Simulation summary

MgY5Mn3Ni3 (space group Imm2)
functional: HISS
D(E) averaged from about 0.4 eV below to about 0.4 eV above EF: 0.293 states/eV per atom
spin polarization near EF: 69.03 %
maximum local spin moment: 4.477 μB

Ni5Co2Sn (space group I4/mmm), P = 2.5 GPa
functional: HSE06 hybrid DFT
computed energy gap: 0.0 eV

CoPt3Ni4 (space group Imm2)
functional: HSE06 hybrid DFT
net magnetic moment μ: 0.9 Bohr magnetons per atom

TaNb2ReS8 (space group P-6m2)
functional: r²SCAN+D3(BJ)
calculated density: 5.895 g/cm³
mean nearest-neighbour (NN) spacing: 2.446 Å
cell length a: 3.307 Å
c lattice constant: 24.07 Å
⟨dNN⟩ (Re site, 6-fold coordination): 2.395 Å

CsKPdSe2 (space group Imm2)
functional: MACE-MPA-0 (machine-learned potential)
B0: 25 GPa

C26H18Se2 (space group P-1)
functional: r²SCAN+D3(BJ)
remark: doubtful
hole conductivity effective mass (directional harmonic mean): 3.911 m_e

Ti2TaC (space group P63/mmc), at 15 GPa
functional: r2SCAN meta-GGA
volumetric strain: -7.175 %

Zr2Sc4FeAs2 (space group Amm2)
functional: r2SCAN meta-GGA
formation energy: -0.7 eV atom⁻¹

TiNbNi2Cd2 (space group P-3m1)
functional: PET-OMat-S (machine-learned potential)
c44: 34.60 GPa
Voigt-Reuss-Hill Poisson ratio ν_VRH: 0.348
vL (polycrystal): 4.792 km/s
transverse wave speed cT in a polycrystalline solid: 2.315 km/s
θD^el: 309.1 K

ordered Cd0.2Zn0.8O (space group Immm)
functional: HSE06 hybrid DFT
computed min. direct gap: 1.970 eV

DyPtSb (space group I-4m2), P = 3 GPa
functional: MGGAC
D(E) averaged from about 0.4 eV below to about 0.4 eV above EF: 1.110 states/eV per atom
maximum local spin moment: 4.661 μB

Sr3In2Cu2O5Se2 (space group I4/mmm)
functional: SevenNet-l3i5 (machine-learned potential)
formation energy: -1.6 eV atom⁻¹

BaTi2TlO6 (space group Cm)
functional: DFT (PBEsol)
formation energy: -2.5 eV atom⁻¹

ordered Mg0.5Zn0.5S (space group P3m1)
functional: HSE06 hybrid DFT
average electron effective mass: 0.22 m_e

BaSrLaTaO6 (space group Cm), +3% [001] uniaxial strain
functional: MACE-MPA-0 (machine-learned potential)
cell volume per atom: 16 Å^3/atom

CsNa2SbSe4 (space group I-42m)
functional: HSE06 hybrid DFT
formation energy: -0.9 eV atom⁻¹

ordered Sn0.25Si0.75C2 (space group P3m1)
functional: PET-MAD-S 1.6 (machine-learned potential)
min. optical phonon freq. at Γ (imag. as negative): 58.18 cm-1

SrHOI (space group P63mc)
functional: SevenNet-0 (machine-learned potential)
min. optical phonon freq. at Γ (imag. as negative): 28.01 cm-1

Na2Sc2As2O (space group I4/mmm)
functional: v2-sregTM
D(E) averaged from about 0.2 eV below to about 0.2 eV above EF: 0.084 states/eV per atom

TaPCl (space group Cm), -1% (001) biaxial strain
functional: r²SCAN+D3(BJ)
cell volume per atom: 19 Å^3/atom

POBr3 (phosphoryl bromide) (space group Pmn21), using the POCl3 cell parameters
functional: HSE06+D3
computed energy gap: 4.6 eV

V4CdO10 (space group Amm2)
functional: HSE06 hybrid DFT
maximum local spin moment: 0.770 μB

FeV2Si2 (space group P4/mbm)
functional: DFT-LDA
remark: doubtful: it includes the strain energy of another functional's geometry
formation energy: -0.5 eV atom⁻¹

RuPt8 (space group I4/mmm)
functional: MACE-MPA-0 (machine-learned potential)
B0: 256 GPa

C20H13Br2N (space group P-1)
functional: PET-OMat-S+D3(BJ) (machine-learned potential)
remark: without LO-TO splitting
highest phonon wavenumber at q = 0 (without LO–TO splitting): 3143 cm-1

Ne (neon) (space group Fm-3m)
functional: HSE06+D3
remark: doubtful: two programs disagree under rVV10
hole conductivity effective mass (directional harmonic mean): 5.585 m_e

FePTe4 (space group C2/m)
functional: r²SCAN+rVV10
cell volume per atom: 25 Å^3/atom

MgAl2O4 (magnesium aluminum oxide) (space group R3m)
functional: PET-OMat-S (machine-learned potential)
cell volume per atom: 10 Å^3/atom
measured: MgAl2O4 (Fd-3m): volume 9.45 Å³/atom (diffraction)

Sc2CuAgO4 (space group C2/m), P = 4.5 GPa
functional: r2SCAN meta-GGA
cell length a: 24.24 Å
b-axis lattice constant: 3.181 Å
c lattice constant: 5.492 Å
calculated density: 5.225 g/cm³
mean nearest-neighbour (NN) spacing: 1.967 Å
distance from copper to the closest atom in its first coordination shell: 1.847 Å

Rh4Fe (space group R-3m)
functional: r2SCAN meta-GGA
net magnetic moment μ: 0.7 Bohr magnetons per atom

CrTi2Te4 (space group C2/m), ferromagnetic alignment
functional: r2SCAN meta-GGA
D(E) averaged from about 0.4 eV below to about 0.4 eV above EF: 0.572 states/eV per atom
spin polarization near EF: -1.79 %
maximum local spin moment: 3.622 μB

Fe2P (diiron phosphide) (space group I4/mcm)
functional: DFT (PBEsol)
D(E) averaged from about 0.4 eV below to about 0.4 eV above EF: 0.723 states/eV per atom
spin polarization near EF: -25.81 %
maximum local spin moment: 1.454 μB
measured: Fe2P (P-62m): ordered moment 1.7 μB (single crystal, for Fe, 77 K, polarized neutron diffraction at liquid-nitrogen temperature)